* tetragonal BaPtAuGe2 (space group I-4m2): r2SCAN formation energy -0.60 eV/atom
* orthorhombic TaVIr2O8 (space group Immm), (001) in-plane biaxial strain of -1%: r2SCAN lowest optical phonon at the zone centre (negative if imaginary) 71.00 cm⁻¹
* orthorhombic Cs2Rb2AuI2Br (space group Cmmm): r2SCAN calculated band gap 3.61 eV
* rhombohedral NaRhTe2 (space group R-3m): PBEsol volume 24.9 Å³/atom
* hexagonal Nb4AlSnC2 (space group P-6m2): r2SCAN lattice constant a 3.176 Å, lattice constant c 13.93 Å, density 7.385 g/cm³, mean distance to the nearest neighbour 2.376 Å
* trigonal In2Al2AsBi3 (space group P3m1): LAK volume 35.0 Å³/atom
* monoclinic ScBiS3 (space group P2_1/m): WC volume 24.9 Å³/atom
* hexagonal BaAuAs (space group P-6m2): LDA (remark: without LO-TO splitting) highest zone-center phonon 165 cm-1
* cubic CaTiF6 (space group Fm-3m), ε_[110] = +1%, uniaxial: N12 mean electronic relative permittivity 2.080, long-wavelength refractive index (mean over directions) 1.442
* kesterite-type Cu2ZnSnS4, (001) in-plane biaxial strain of +3.6%: r2SCAN+SOC volume 20.3 Å³/atom [measured: unstrained Cu2ZnSnS4 (I-4): volume = 20.02 Å³/atom (293 K, diffraction)]
* cubic Ca6SnO8 (space group Fm-3m): r2SCAN hole mass (harmonic mean over directions) 1.153 m_e
* orthorhombic La4Pt2CuAg5 (space group Fmm2): r2SCAN density of states within about 0.4 eV of the Fermi level 0.646 states/eV per atom, highest zone-centre vibration of the computed cell 180.7 cm⁻¹
* SrLaAg2As2 (space group P-3m1): r2SCAN volume 24.5 Å³/atom
* rhombohedral Zr2AuC (space group R-3m): HSE06 calculated band gap 0.00 eV
* cubic SiC2N4 (space group Pn-3m): HLE16 mean electronic relative permittivity 2.329, long-wavelength refractive index (mean over directions) 1.526, birefringence (extraordinary less ordinary index) 0.000
* orthorhombic V2CuS4 (space group Imm2), at 20 GPa: HSEsol volume 13.6 Å³/atom